Computed values

At the optB88-vdW level, SrAuCuSi2 [I-4m2] (+1.6% [001] uniaxial strain) shows a volume per atom of 19.1 Å^3/atom.
At the HSE06 level, Ti2Fe [Cmcm] shows a volume per atom of 14.0 Å^3/atom.
According to PBEsol, Ti2V2CN3 [Pm] has a volume per atom of 9.0 Å^3/atom.
According to PBEsol, lithium zinc phosphate (LiZnPO4) [I-4] (+0.5% [100] uniaxial strain) has a volume per atom of 11.9 Å^3/atom. When unstrained LiZnPO4 (Cc) is measured, the volume is 11.97 Å³/atom (diffraction).
According to r²SCAN+rVV10, TiZrPtSe6 [P312] has a volume per atom of 23.7 Å^3/atom.
At the PET-MAD-S 1.6 (machine-learned potential) level, Cd2MgSTe2 [Imm2] shows a volume per atom of 30.9 Å^3/atom.
According to PBEsol, TiTaNb6 [Amm2] has a volume per atom of 17.4 Å^3/atom.
According to PET-OMAD-S (machine-learned potential), LaW2Si2C [P4/mmm] has a volume per atom of 16.1 Å^3/atom.